crystal	space group	case	method	remark	result	measured
rhombohedral NiCo₃O₈	No. 166	free-standing 2D crystal, 2 layers	r2SCAN-L	-	net spin moment 0.25 μ_B/atom	-
rhombohedral CdBaPBr	No. 160	-	PET-MAD-S 1.6+D3(BJ) (machine-learned potential)	-	volume 29.9 Å³ per atom	-
orthorhombic CuV₃	No. 65	(010) surface, 9.7 Å film	optB88-vdW	-	WF 4.68 eV	-
rock-salt scandium monophosphide	No. 225	neutral P vacancy, 32-atom cell, P-rich	GGA-PBEsol	-	defect formation energy 2.91 eV	-
hexagonal Hg₃AsS₄Br	No. 186	substitutional Au impurity at the Hg site, 1 in 12	GGA-PBEsol	-	calculated largest spacing between adjacent energy levels near the Fermi level 1.140 eV; calculated gap between the highest occupied and lowest unoccupied levels 0.000 eV	Hg3AsS4Br (P63mc): optical gap = 2.43 eV (taken as an indirect gap, at room temperature, from a Tauc plot of absorption, on a single crystal)
rhombohedral InKCl₃	No. 146	substitutional Ga impurity at the In site (site 1 of 2), 1 in 8	GGA-PBEsol	-	ΔE_sub 0.23 eV	-
hexagonal AlMn₄C₂As	No. 187	substitutional Si impurity at the C site, 1 in 8	r2SCAN meta-GGA	-	DOS near EF (about ±0.4 eV) 0.431 states/eV per atom; spin polarization P close to the Fermi level -19.99 %; total spin moment per cell 32.29 Bohr magnetons; maximum spin magnetic moment on a single atom 2.473 Bohr magnetons	-
monoclinic Cd₂Ba₂Sb₃	No. 12	neutral Ba vacancy (6-fold site), 28-atom cell, from the pure elements	GGA-PBEsol	doubtful: it relaxed to a cell whose proportions differ from the given one's by over 8%	defect formation energy 3.75 eV	-
Hf3TiS5Se3	Cm	-	mBEEF	doubtful: it includes the strain energy of another functional's geometry	ΔEf -1.49 eV/atom	-
trigonal InAg₆Ba₂	No. 164	-	OFR2	-	DOS near EF (about ±0.2 eV) 0.453 states/eV per atom	-
U2Ni3Al	P63/mmc	(10-10) surface, 13.4 Å film	DFT-LDA	-	DOS near EF (about ±0.2 eV) 2.053 states/eV per atom; spin polarization P close to the Fermi level 22.90 %; maximum spin magnetic moment on a single atom 0.914 Bohr magnetons	-
tetragonal InZn₂Hf₃	No. 123	(110) surface, 8.5 Å film	HSE06 hybrid DFT	-	WF 3.93 eV	-
tetragonal CoFe₂YC	No. 123	-	HSE06 hybrid DFT	-	calculated E_gap 0.00 eV	-
orthorhombic Mo₂TiWS₈	No. 25	neutral Mo vacancy (site 1 of 2), 24-atom cell	OFR2	-	DOS near EF (about ±0.4 eV) 0.595 states/eV per atom	-
Ca2CoSi2O7	P-421m	-	HSE06 hybrid DFT	-	calculated largest spacing between adjacent energy levels near the Fermi level 4.363 eV; calculated gap between the highest occupied and lowest unoccupied levels 4.363 eV; maximum spin magnetic moment on a single atom 2.603 Bohr magnetons	ordered moment = 3.1 μB (for Co, give or take 0.2, at 2 K, by neutron diffraction, on a single crystal)
cubic CdAg	No. 221	(110) surface, 7.0 Å film	GGA-PBEsol	-	surface formation energy 0.86 J m⁻²	-